Compound; Space group; Case; Method; Remark; Result; observed
monoclinic Nb3ScYC4; #8; biaxially strained by +1.2% in the (001) plane; DFT-PBEsol; -; "density of states within about 0.2 eV of the Fermi energy 0.366 states/eV per atom; strain energy 5.284 meV per atom; average in-plane stress (tensile positive) 5.199 GPa"; -
SrTlO6I; P312; -; DFT-PBEsol; -; bulk modulus B0 82 GPa; -
orthorhombic ordered In0.2Ga0.8P0.6Sb0.4; #44; uniaxial strain ε = -0.8% along [001]; N12; -; theoretical direct band gap 0.179 eV; -
Y2ZnIn; Amm2; -; MS2; -; theoretical band gap Eg 0.00 eV; -
monoclinic PtTaSe4; #15; -; HSE06+D3(BJ); doubtful: it includes the strain energy of another functional's geometry; E_f -0.52 eV per atom; -
orthorhombic W2ZrNbC4; #74; Imma-ordered, unlike-pair fraction 62%; SCAN+rVV10; -; density of states within about 0.4 eV of the Fermi energy 0.373 states/eV per atom; -
Al2TiO5; Pnnm; +3% biaxial strain in the (010) plane, other dimensions held; hybrid DFT (HSE06); -; "average nearest-neighbor distance ⟨dNN⟩ 1.847 Å; smallest first-neighbour distance of titanium 1.783 Å; largest Ti–ligand distance in the first coordination shell 1.837 Å"; -
CrCdO6I; P312; -; PET-OMat-S (machine-learned potential); -; average volume per atom 12.7 Å3/atom; -
monoclinic PbNi3Ca8; #6; -; DFT (r2SCAN); -; E_f -0.14 eV per atom; -
ordered In0.75Ga0.25Te; -; ultrathin sheet, uniaxial strain of +1.5% parallel to the shortest primitive vector; DFT (LDA); -; me* 0.15 m_e; -
T′-CuLa2O4; -; biaxially strained by +1.6% in the (100) plane; DFT (r2SCAN); -; average volume per atom 14.6 Å3/atom; unstrained CuLa2O4 (Cmce): volume = 13.63 Å³/atom (diffraction)
hexagonal FeZr2As2; #194; -; optB88-vdW+SOC; -; density of states within about 0.2 eV of the Fermi energy 0.564 states/eV per atom; -
In5AlP5Sb; Pmm2; -2% uniaxial strain along [100]; GFN1-xTB (tight binding); -; "strain energy 2.188 meV per atom; longitudinal stress in uniaxial tension (+) or compression (−) -1.311 GPa"; -
monoclinic BiCa4Te2Br; #3; -; PET-OMat-S+D3(BJ) (machine-learned potential); -; E_f -1.55 eV per atom; -
tetragonal Pt2TiLi; #123; -; DFT-PBEsol; -; frequency of the lowest Γ-point optical mode (negative values denote imaginary frequencies) 107.1 cm^-1; -
tetragonal FeTiN; #129; -; AM05; -; "density of states within about 0.2 eV of the Fermi energy 0.585 states/eV per atom; spin polarization near the Fermi level -12.87 %; maximum local spin moment 2.335 μB"; -